Formula	Symmetry	Case	experimental value	Method	Remark	Result
L12 Ni3Si	-	-	-	PET-OMAD-S (machine-learned potential)	-	longitudinal wave speed c_L in a polycrystal 6.854 km s⁻¹; shear sound speed (polycrystalline) 3.646 km s⁻¹; Debye temperature (elastic) 556.1 K
PtAs2	Pa-3	-	-	PET-OMAD-S (machine-learned potential)	-	shear modulus (VRH average) 76.97 GPa; Hill-averaged Young's modulus 195.7 GPa; elastic tensor component C11 274.6 GPa; elastic tensor component C12 76.65 GPa; elastic tensor component C44 65.01 GPa; VRH Poisson's ratio 0.271
hexagonal MgB2	-	-	-	DFT (PBE)	-	density of states N(E) averaged over approximately E_F ± 0.2 eV 0.234 states/eV per atom; mean Fermi velocity ⟨v_F⟩ 8.386 10⁵ m/s
AlZrC2	R-3m	-	-	PET-OMat-S (machine-learned potential)	-	lowest zone-centre optic mode frequency (negative when imaginary) 173.4 cm-1
MgAgP	F-43m	-	-	DFT (PBEsol)	-	theoretical density 4.917 g/cc; average nearest-neighbour interatomic distance 2.615 Å; lattice parameter a 6.040 Å; average nearest-neighbor distance at the 4-coordinate P site 2.615 Å
C15 ZrMo2	-	P = 2.5 GPa	ZrMo2 (Fd-3m) at ambient pressure: volume = 17.92 Å³/atom (diffraction)	PET-OMAD-S (machine-learned potential)	-	volume per atom 18 Å3/atom
YAg2Cd	Fm-3m	-	-	DFT (PBEsol)	-	theoretical density 8.568 g/cc; average nearest-neighbour interatomic distance 2.972 Å; lattice parameter a 6.864 Å; average nearest-neighbor distance at the 8-coordinate Y site 2.972 Å
TiMoCu2	Pmmm	-	-	revPBE	-	volume per atom 14 Å3/atom
MoSi2-type OsAl2	-	+1% (110) biaxial strain	-	DFT-LDA	-	theoretical minimum direct band gap 1.204 eV
CaGaC	P4/nmm	-	-	SevenNet-l3i5 (machine-learned potential)	without LO-TO splitting	highest optical phonon frequency at Γ 696 cm-1
MgInAlO4	R3m	-	-	DFT (PBEsol)	-	conduction-band effective mass 0.30 m_0
rock-salt HfN	Fm-3m	-	HfN (Fm-3m): plasma energy = 8.09 eV (film, 295 K, Drude-Lorentz fit to published optical spectra)	r2SCAN meta-GGA	-	density of states N(E) averaged over approximately E_F ± 0.2 eV 0.298 states/eV per atom; mean Fermi velocity ⟨v_F⟩ 11.13 10⁵ m/s; polarization-averaged intraband plasma energy 9.350 eV; direction-averaged ρλ 6.514 10⁻¹⁶ Ω m²
LiAg2Si	Fm-3m	-	-	PET-OMAD-S (machine-learned potential)	-	shear modulus (VRH average) 32.21 GPa; Hill-averaged Young's modulus 86.15 GPa; elastic tensor component C11 103.3 GPa; elastic tensor component C12 80.73 GPa; elastic tensor component C44 62.77 GPa; VRH Poisson's ratio 0.337
hexagonal close-packed Y	-	P = 1.5 GPa	Y (P63/mmc) at ambient pressure: volume = 33.18 Å³/atom (diffraction)	r2SCAN meta-GGA	-	volume per atom 32 Å3/atom
tetragonal BaMoO4	-	P = 12 GPa	BaMoO4 (I41/a) at ambient pressure: highest zone-centre phonon = 892 cm⁻¹ (spontaneous Raman)	PET-OMAD-S (machine-learned potential)	without LO-TO splitting	highest optical phonon frequency at Γ 910 cm-1
BGaP2	P-4m2	-	-	PET-OMAD-S (machine-learned potential)	-	elastic tensor component C44 86.61 GPa; VRH Poisson's ratio 0.245; empirically predicted hardness H_V 10.63 GPa; longitudinal wave speed c_L in a polycrystal 7.372 km s⁻¹; shear sound speed (polycrystalline) 4.283 km s⁻¹; Debye temperature (elastic) 568.6 K